Calculations on P2 Ru2 Sr1 in Fmmm, No. 69 with HSE12+SOC yield a density of states within about 0.4 eV of the Fermi level of 0.215 states/eV per atom. Calculations on C1 Co2 in Pnnm, No. 58 (+1.2% uniaxial strain along [100]) with HSE06 yield a density of states within about 0.2 eV of the Fermi level of 0.477 states/eV per atom, an energy relative to the unstrained cell of 0.959 meV/atom and a uniaxial stress, positive in tension of 3.096 GPa. Calculations on Ba2 O6 Os1 in P-3m1, No. 164 with r2SCAN+D3(BJ) yield a volume of 14 Å³ per atom. Calculations on Ba2AuN in R3m with PBEsol (remark: doubtful) yield a mean electron mass of 0.23 electron masses. Calculations on Al1 Mo1 Rh2 in P4/mmm, No. 123 with PBEsol yield an elastic constant C13 of 187.0 GPa, an elastic constant C33 of 365.3 GPa, an elastic constant C44 of 174.2 GPa, a Poisson's ratio (Hill average) of 0.261, a longitudinal speed of sound in a polycrystal of 6.673 km/s and a transverse speed of sound in a polycrystal of 3.794 km/s. With PBEsol, we obtain for Au1 Cl1 Cs2 in R3m, No. 160 a lowest optical phonon at the zone centre (negative if imaginary) of 42.49 cm⁻¹. With MACE-MPA-0 (machine-learned potential), we obtain for Hf1 N1 Zr2 in C2, No. 5 (+0.5% uniaxial strain along [100]) (remark: without LO-TO splitting) a top optical phonon of 472 cm⁻¹. With MACE-MPA-0 (machine-learned potential), we obtain for Hg1 I4 In1 Sn1 Tl1 in Cm, No. 8 a volume of 42 Å³ per atom. With r2SCAN, we obtain for CoAuBi3 in P21/m a volume of 25 Å³ per atom. With HISS, we obtain for SrScF5 in P-1 a calculated band gap of 8.9 eV. Calculations on CdI2-type SiS<sub>2</sub> (+0.75% uniaxial strain along [11-20]) with B3LYP yield a calculated smallest direct gap of 3.413 eV. With HSE06, we obtain for NbAgCo4 in F-43m (remark: doubtful) an energy of formation of 0.0 eV per atom. Calculations on ordered Rb<sub>0.75</sub>K<sub>0.25</sub>CuO in Imm2, No. 44 with HSE12s yield a calculated band gap of 2.6 eV. Calculations on Li1 Rb1 Sb1 Tl1 in R3m, No. 160 with r2SCAN yield a hole mass (harmonic mean over directions) of 0.428 m_e. With PBEsol, we obtain for MgAgAs-type LuNiSb (at 4 GPa) a Poisson's ratio (Hill average) of 0.252, a longitudinal speed of sound in a polycrystal of 4.654 km/s, a transverse speed of sound in a polycrystal of 2.679 km/s and an elastic Debye temperature of 331.7 K. When LuNiSb (F-43m) at ambient pressure is measured, the longitudinal speed of sound is 4.5 km/s (polycrystal, 295 K, ultrasonic pulse measurement) and the transverse speed of sound is 2.585 km/s (polycrystal, 295 K, ultrasonic pulse measurement). With SOGGA, we obtain for Ra2LaAsO6 in Fm-3m an energy of formation of -2.6 eV per atom. Calculations on In3AlAs3N in R3m with LDA yield an energy of formation of -0.2 eV per atom. Calculations on PdAu in R-3m with SevenNet-l3i5 (machine-learned potential) yield a volume of 17 Å³ per atom. With PBEsol+D3, we obtain for ordered AgIn<sub>0.5</sub>Al<sub>0.5</sub>SSe in C2, No. 5 (remark: doubtful: it includes the strain energy of another functional's geometry) an energy of formation of -0.5 eV per atom. With PBEsol, we obtain for Sr3BAsO3 in P63/mmc an elastic constant C33 of 81.31 GPa, an elastic constant C44 of 32.24 GPa, a Poisson's ratio (Hill average) of 0.225, a longitudinal speed of sound in a polycrystal of 5.097 km/s, a transverse speed of sound in a polycrystal of 3.038 km/s and an elastic Debye temperature of 374.0 K. Calculations on Ag2 Cl6 Na1 Sc1 in R3, No. 146 (+0.75% biaxial strain in the (0001) plane) with HSE06+BSE yield a binding energy of the lowest direct exciton of 1.154 eV, an energy of the lowest bright exciton of 3.296 eV and a refractive index at 589 nm with excitons of 1.937. Calculations on O9 Se4 in R-3, No. 148 (-1% biaxial strain in the (0001) plane) with LDA yield a volume of 12 Å³ per atom. Calculations on Ni1 V1 in Pm-3m, No. 221 with HSE06 yield a density of states within about 0.2 eV of the Fermi level of 0.395 states/eV per atom, a spin polarisation near the Fermi level of 95.88 % and a largest spin moment on one atom of 1.808 μB. Calculations on Hf1 Mo1 S3 Te1 in P3m1, No. 156 with HSE06+D3(BJ) yield a volume of 20 Å³ per atom. Calculations on ordered Ge<sub>0.625</sub>Si<sub>0.375</sub> in Pm, No. 6 (+3.6% biaxial strain in the (001) plane) with r2SCAN yield a longest distance from Si to its first shell of neighbours of 2.494 Å and a strain normal to the (001) plane of -1.249 %. With r2SCAN+rVV10, we obtain for Al4 C1 S4 in Cmc2<sub>1</sub>, No. 36 a volume of 20 Å³ per atom. Calculations on W in Im-3m (+0.5% uniaxial strain along [111]) with PBEsol yield a density of states within about 0.2 eV of the Fermi level of 0.462 states/eV per atom, a mean Fermi velocity of 8.203 10⁵ m/s, a Drude plasma energy (mean over directions) of 7.783 eV, a Drude plasma energy (in the basal plane) of 7.791 eV, a Drude plasma energy (along c) of 7.768 eV and a resistivity times mean free path, ρλ (mean over directions) of 7.926 10⁻¹⁶ Ω m². In the lab, W (Im-3m) shows a product of resistivity and mean free path of 10.1 10⁻¹⁶ Ω m² (film, by Fuchs' model, Fuchs-Sondheimer fit of resistivity against thickness). In the lab, unstrained W (Im-3m) shows a plasma energy of 6.2 eV (295 K, Drude fit), a plasma energy of 6.4 eV and a plasma energy of 6.41 eV (Drude fit by eye to infrared optical constants). Calculations on Nb1 Ti3 in I4/mmm, No. 139 with PBEsol yield a bulk modulus of 131 GPa. With PBEsol, we obtain for Co3 Ga1 Sc2 in R-3m, No. 166 (at 2.5 GPa) a density of states within about 0.2 eV of the Fermi level of 1.193 states/eV per atom. Calculations on N1 Nb3 in R-3c, No. 167 with HSE06 yield a density of states within about 0.2 eV of the Fermi level of 0.545 states/eV per atom. Calculations on AgHg2InSe3S in Cm with PBEsol (remark: without LO-TO splitting) yield a top optical phonon of 282 cm⁻¹. Calculations on Au1 Cu1 Dy2 in Fm-3m, No. 225 with optPBE-vdW yield a net moment of 2.3 μB per atom.